First-principles data

## tetragonal potassium lithium magnesium sulfide (KLiMgS2) in I-4m2
r2SCAN+rVV10 results
volume: 21.8 Å³ per atom

## CoNiBeSi in F-43m
r2SCAN meta-GGA results
energy above competing phases: 8 meV/atom
states at Fermi level: 0.21 per eV per atom

## monoclinic La2O(IO3)(IO4) in Pc
r2SCAN+rVV10 results
remark: without LO-TO splitting
highest zone-center phonon: 811 cm⁻¹

## cubic TiS2
r2SCAN meta-GGA results
formation energy: -1.48 eV per atom
expt.: TiS2 (P-3m1): formation enthalpy = -407 kJ/mol (powder, thermochemical tables of Kubaschewski et al.)

## tetragonal PbTiO3
r2SCAN meta-GGA results
electronic permittivity: 5.94
lowest optical vibration at Γ: 99 cm⁻¹
highest vibration at Γ, with the longitudinal shift: 860 cm⁻¹
expt.: electronic permittivity = 7 (300 K)

## delta′-Ti2N in I41/amd
anisotropic Eliashberg theory in PBEsol results
superconducting temperature by anisotropic Eliashberg theory: 0.0 K

## rhombohedral ordered Sr0.5Ca0.5SnO3 in R3
DD-r2SCANH with spin-orbit coupling results
excess of the least direct gap over the band gap by DD-r2SCANH: 0.31 eV

## orthorhombic RbClO2 in Cmcm
r2SCAN meta-GGA results
volume: 20.0 Å³ per atom